DFT results

- GaAl2As3, (100) slab, approx. thickness: 8 Å, orientation: {110} (parent cubic basis): DFT-PBE computed energy gap 1.14 eV
- AgAuS(100) surface (Cmcm), 8.9 Å thick: DFT-PBEsol average nearest-neighbor distance ⟨dNN⟩ 2.413 Å, z_max − z_min of the slab's atomic positions 6.657 Å, shortest interatomic distance 2.290 Å
- PbSb2Te4 (R-3m): DFT (r2SCAN) (remark: doubtful: it includes the strain energy of another functional's geometry) heat of formation -0.23 eV atom⁻¹
- AlSb, neutral Sb-site vacancy (V_Sb) in a sheet, supercell of 36 atoms: WC density of states N(E) averaged over approximately EF ± 0.4 eV 0.449 states/eV per atom
- Au2InGa2 (P63/mmc), neutral Au-site vacancy (V_Au), supercell of 30 atoms: r2SCAN+D4 density of states N(E) averaged over approximately EF ± 0.4 eV 0.343 states/eV per atom
- ordered Sn0.25Ge0.25Si0.5O2 (P1): SevenNet-l3i5 (machine-learned potential) compression modulus 12 GPa
- Si2CGe (P3m1): DFT-PBE density of states N(E) averaged over approximately EF ± 0.2 eV 0.244 states/eV per atom
- ordered Ge0.75Si0.25 (P-4m2), neutral Ge-site vacancy (V_Ge) (next to 2 Ge and 2 Si), Ge-rich limit, 32-atom supercell: revPBE (remark: doubtful: it includes the strain energy of another functional's geometry) formation enthalpy 3.01 eV
- ordered Cd0.5Zn0.5GeO3 (R3): DFT-PBE volume per atom 11.8 Å3/atom
- B1 ZrN, C atom occupying a N lattice site (C_N), 6.25% C doping: DFT (LDA) density of states N(E) averaged over approximately EF ± 0.4 eV 0.321 states/eV per atom
- Al3PAs2 (Imm2), Ge substituting for As, 1 in 10: r2SCAN+SOC computed max. energy gap near EF 1.530 eV, computed energy separation between the highest filled and lowest empty states 0.000 eV
- Sc4C3N (Pm-3m): DFT-PBE density of states N(E) averaged over approximately EF ± 0.4 eV 0.600 states/eV per atom, shear modulus (VRH average) 89.79 GPa, Hill-averaged Young's modulus 227.4 GPa, highest Gamma-point phonon wavenumber of the calculated cell 482.9 cm⁻¹, enthalpy of mixing ΔH_mix from the Fm-3m end members ScN and ScC 25.45 meV atom⁻¹, Poisson's ratio (Voigt–Reuss–Hill average) 0.266
- InS (P63/mmc): PBE+D3(BJ) volume per atom 26.3 Å3/atom; vs experiment: InS (Pnnm): volume 23.29 Å³/atom (diffraction)
- Ta2O5 (Cmmm), W atom occupying a Ta lattice site (W_Ta), 25% W doping: PW91 (remark: doubtful) net spin magnetisation per cell 0.306 μB, highest spin moment of any atom 0.208 μB
- In2SeS (R3m): PET-OMAD-S+D3(BJ) (machine-learned potential) compression modulus 36 GPa
- Zn2SO(110) surface (P4/mmm), 4.7 Å thick: revPBE electron affinity 4.02 eV